We ran PBEsol on InGa$_{2}$BAs$_{4}$ (Pm) and found that its θ$_{D}$^el is 329.0 K.
We ran optPBE-vdW on w-boron nitride (+3.38% shear strain between [1-100] and [11-20]) and found that its calculated E$_{g}$ (direct) is 7.887 eV. In the lab, BN (hexagonal layered, P63/mmc) shows a smallest direct gap of 6.36 eV (film, 300 K, photocurrent excitation spectroscopy).
We ran SevenNet-l3i5 (machine-learned potential) on L12 TiPd3 (Pm-3m) and found that its mean atomic volume is 15 Å3/atom. Measurements on it find a volume of 13.94 Å³/atom (diffraction).
We ran PET-OMat-S (machine-learned potential) on Fe2Zn2Ge (P-3m1) and found that its c$_{44}$ is 26.03 GPa, its isotropic Poisson ratio (VRH) is 0.349, its speed of sound (longitudinal, polycrystalline) is 4.623 km/s, its S-wave velocity of the polycrystalline material is 2.228 km/s and its θ$_{D}$^el is 303.6 K.
We ran PBEsol on Zn$_{2}$OS (I$\bar{4}$2d) (-1.2% biaxial strain in the (100) plane) and found that its energy relative to the unstrained structure is 1.668 meV/atom and its mean in-plane normal stress in the tension-positive convention is -1.202 GPa.
When Al$_{2}$PAs (P3m1) (+3% uniaxial strain along [0001], other dimensions held) is calculated with PBEsol, the lowest optical phonon frequency at Γ (imaginary shown as negative) is 88.61 1/cm, the direction-averaged optical dielectric constant is 9.047 and the orientationally averaged refractive index in the long-wavelength limit is 3.008.
We ran rVV10 on Zr3S2Se4 (R3) (-2% uniaxial strain along [0001]) and found that its lowest optical phonon frequency at Γ (imaginary shown as negative) is 61.25 1/cm.
When Mg$_{3}$ZnCd (Cm) is calculated with HSEsol (remark: doubtful: the cell and its end members may not have kept one structure), the Mg$_{3}$Zn$_{2}$–Mg$_{3}$Cd$_{2}$ mixing energy (Immm endmembers as reference) is 7.451 meV/atom.
When YAlTe$_{3}$ (P2$_{1}$/m) is calculated with PBEsol (remark: doubtful), the direction-averaged optical dielectric constant is 7.826 and the orientationally averaged refractive index in the long-wavelength limit is 2.798.
When Mg$_{2}$SnPbS$_{2}$Se$_{2}$ (Cm) is calculated with optB88-vdW (remark: doubtful), the m$_{e}$* is 0.36 m0.
We ran PET-OMat-S (machine-learned potential) on Ti$_{2}$MoZr$_{6}$N$_{3}$ (C2/m) and found that its G$_{VRH}$ is 55.42 GPa, its Young's modulus E in the Hill approximation is 146.0 GPa, its highest phonon frequency at q = 0 for the cell used in the calculation is 645.9 1/cm, its MoZr$_{2}$N–TiZr$_{2}$N mixing energy (Immm endmembers as reference) is -12.29 meV/atom, its isotropic Poisson ratio (VRH) is 0.317 and its speed of sound (longitudinal, polycrystalline) is 5.684 km/s.
When W3MoN4 (P-6m2) is calculated with SOGGA11, the mean atomic volume is 10 Å3/atom.
We ran HSE06 on BaPdCuGa (R3m) and found that its bulk elastic modulus is 53 GPa.
We ran PBEsol on Cs2SnZn2Te4 (C2/m) (remark: doubtful) and found that its direction-averaged optical dielectric constant is 8.730 and its orientationally averaged refractive index in the long-wavelength limit is 2.955.
We ran r2SCAN+D3(BJ) on In$_{2}$O$_{2}$ClBr (Pmm2) and found that its highest phonon frequency at q = 0 for the cell used in the calculation is 633.8 1/cm.
When Ga$_{5}$NP$_{3}$As (Imm2) is calculated with GFN1-xTB (tight binding), the bulk elastic modulus is 69 GPa.
We ran r2SCAN+D3(BJ) on ZrPtSe$_{2}$Te$_{2}$ (P3m1) (+1.5% uniaxial strain along [11-20]) and found that its a-axis lattice constant is 3.872 Å, its unit-cell edge length c is 11.85 Å, its ρ$_{calc}$ is 7.482 g/cc, its average nearest-neighbor distance ⟨d$_{NN}$⟩ is 2.675 Å, its minimum first-shell distance around Se is 2.569 Å and its longest Se bond length in the first coordination shell is 2.701 Å.
We ran SevenNet-l3i5 (machine-learned potential) on RbAg$_{2}$RhF$_{6}$ (R$\bar{3}$) and found that its enthalpy of formation is -1.6 eV per atom.
We ran GAM on CaAu$_{4}$ZnIn (I$\bar{4}$m2) and found that its enthalpy of formation is -0.2 eV per atom.
When HfNb3PtIn (P1) is calculated with PET-MAD-S 1.6 (machine-learned potential) (remark: without LO-TO splitting), the highest Γ-point phonon frequency is 220 1/cm.
We ran PBEsol on NiCu$_{7}$ (Fm$\bar{3}$m) (remark: without LO-TO splitting) and found that its highest Γ-point phonon frequency is 273 1/cm.
When Ta$_{4}$W$_{2}$Ti$_{3}$ (P$\bar{3}$m1) is calculated with EAM (force field), the c$_{44}$ is 56.69 GPa, the isotropic Poisson ratio (VRH) is 0.323, the speed of sound (longitudinal, polycrystalline) is 4.392 km/s, the S-wave velocity of the polycrystalline material is 2.244 km/s and the θ$_{D}$^el is 288.4 K.
We ran PBEsol on ZrAlGe (P-62m) and found that its lowest optical phonon frequency at Γ (imaginary shown as negative) is 78.22 1/cm.
We ran HSE06 on Rb$_{2}$NaAuO (P4/mmm) (on the lattice of K2NaAuO) and found that its average nearest-neighbor distance ⟨d$_{NN}$⟩ is 2.680 Å and its ⟨d⟩ from the Rb site to its 2 NNs is 2.693 Å.